Calculated properties

HSEsol run on AlB5As6 [Pm, monoclinic] finished: calculated largest energy gap near the Fermi level = 1.171 eV, calculated HOMO-LUMO gap = 1.171 eV
PBE+D3(BJ) run on NbMoS2Se2 [P3m1, trigonal] finished: a-axis length = 3.286 Å, unit-cell parameter c = 12.26 Å
DFT (PBEsol) run on rock-salt NaBr [Fm-3m] finished: volume per atom = 25.9 Å^3/atom [lab value: volume = 26.65 Å³/atom (305 K, diffraction)]
DFT (PBEsol) run on AuCuAl4 [I422, tetragonal] finished: ΔEf = -0.21 eV/atom
DFT-LDA run on ordered Sc0.5In0.5N [P4/mmm, tetragonal] finished: average electron effective mass = 0.12 m_e
r2SCAN meta-GGA run on RuB2 [Pmmn], (100) surface, 4.3 Å film (remark: doubtful) finished: density of states N(E) averaged over approximately EF ± 0.2 eV = 0.388 states/eV per atom
DFT (PBE) run on ordered W0.5Mo0.5O3 [P4mm, tetragonal], neutral V_W, 32 atoms/cell finished: mean radial displacement of the defect's first coordination shell (positive outward) = 0.005 Å, maximum displacement of a host atom from its unrelaxed position = 0.294 Å
DFT (PBE) run on ordered In0.25Ga0.25Al0.5N [Pm, monoclinic], Ge_Al (site 2 of 2), site fraction 1/8 finished: substitutional energy = 3.70 eV
PBE+D3(BJ) run on LiTi3S6 [P-3m1, trigonal], vanadium substituting for Ti (site 1 of 2), site fraction 1/12 finished: a-axis length = 3.363 Å, unit-cell parameter c = 17.12 Å, average nearest-neighbor distance at the 6-coordinate dopant site = 2.406 Å, ΔV_atom/V_atom = -0.287 %
r2SCAN meta-GGA run on Ta3N5 [Cmcm], (001) surface, 20.7 Å film finished: VBM depth below vacuum = 4.96 eV [lab value: Ta3N5 (orthorhombic, Cmcm): ionisation energy = 6.2 eV (nanostructure, UPS)]
DFT (PBE) run on ordered W0.5Mo0.5Se2, freestanding sheet finished: electron affinity χ = 3.69 eV
HSE06@PBE run on ordered In0.5Ga0.5Se0.5Te0.5, freestanding sheet (remark: doubtful) finished: VBM depth below vacuum = 5.17 eV
rVV10 run on TaMoSe4 [Cm, monoclinic] finished: density of states N(E) averaged over approximately EF ± 0.2 eV = 0.601 states/eV per atom
PBE+D3(BJ) run on NbSn2Se6 [C2/m, monoclinic] finished: mean spacing of neighbouring layers = 5.863 Å
GFN1-xTB (tight binding) run on GeSi5C5Sn [P3m1, trigonal] finished: stiffness matrix element C33 = 340.5 GPa, stiffness matrix element C44 = 67.52 GPa
r2SCAN meta-GGA run on TiAu4 [C2/m, monoclinic], Cu_Au, site fraction 1/24 (remark: doubtful) finished: density of states N(E) averaged over approximately EF ± 0.4 eV = 0.446 states/eV per atom
HSE06@PBE run on ordered Ge0.5Si0.5O2 [Cmmm, orthorhombic], N_O (next to 1 Ge and 2 Si), 12.5% N-doped, +2% (001) epitaxial strain ({001} in tetragonal indexing) finished: calculated HOMO-LUMO gap = 2.467 eV, net μ_spin per cell = 1 μ_B, highest spin moment of any atom = 0.308 μ_B
DFT (PBEsol) run on In2NP [P3m1, trigonal], neutral Li_i, 36 atoms/cell finished: maximum displacement of a host atom from its unrelaxed position = 0.199 Å
HSE06@PBE run on Rb2KTaO8 [I-42m, tetragonal] finished: calculated energy gap = 5.56 eV
HSE06 hybrid DFT run on YScN2, (100) thin film, ~8 Å thick ({110} of the parent cubic lattice), outermost Y replaced by La finished: electron affinity χ = 2.26 eV
r2SCAN meta-GGA run on ordered La2Hf0.5Ti1.5O7 [R-3m, rhombohedral] finished: volume per atom = 13.2 Å^3/atom
PBE+D3(BJ) run on Hf3Se5Te [R3, rhombohedral], freestanding sheet, number of layers: 1 finished: VBM depth below vacuum = 5.20 eV
DFT (PBE) run on NbC [F-43m] finished: density of states N(E) averaged over approximately EF ± 0.2 eV = 0.488 states/eV per atom, Fermi velocity averaged over the Fermi surface = 5.412 10⁵ m/s
r2SCAN meta-GGA run on 6R-CaSi2 (11-20) surface, film thickness 3.8 Å (remark: doubtful: it includes the strain energy of another functional's geometry) finished: E_surf = 0.92 J/m^2